Within r2SCAN+rVV10, C₂₆H₈Br₂F₁₄N₂O₄ (space group P1̄) is found to have a volume of 11.0 Å³ per atom. When C26H8Br2F14N2O4 (P-1) is measured, the volume is 11.57 Å³/atom (100 K, diffraction). CuNCO (space group R3̄) was studied in rev-vdW-DF2, where its energy of formation equals 0.24 eV per atom. Within rev-vdW-DF2, Ga₃B₅N₅P₃ (space group P3m1) is found to have a density of states within about 0.4 eV of the Fermi level of 0.281 states/eV per atom. Within PET-MAD-S 1.6 (machine-learned potential), Cu₃Al (space group P6₃/mmc) (-2.25% biaxial (101̄0) strain at constant perpendicular cell length) is found to have an energy relative to the unstrained cell of 12.68 meV/atom and a mean in-plane stress, positive in tension of -7.918 GPa. Within TASK, HgPb2SnS4 (space group Cmmm) is found to have a density of states within about 0.2 eV of the Fermi level of 0.121 states/eV per atom. Within DFT (r2SCAN), FeZnPb2O6 (space group R3) (-1.5% uniaxial strain along [0001]) is found to have a lattice constant a of 5.499 Å, a lattice constant c of 14.27 Å, a density of 8.421 g/cm³, a mean distance to the nearest neighbour of 2.053 Å, a shortest distance from O to its first shell of neighbours of 1.996 Å and a longest distance from O to its first shell of neighbours of 2.428 Å. vacancy-ordered double perovskite Cs₂PtBr₆ (space group Fm3̄m) was studied in PBEsol+U, where its Poisson's ratio (Hill average) equals 0.255, its longitudinal speed of sound in a polycrystal equals 1.946 km/s, its transverse speed of sound in a polycrystal equals 1.117 km/s and its elastic Debye temperature equals 114.8 K. Within HSE06+D3, Sn₃Zr₂SSe₉ (space group P3m1) (uniaxial strain ε = -1.5% along [112̄0]) is found to have a volume of 25.8 Å³ per atom.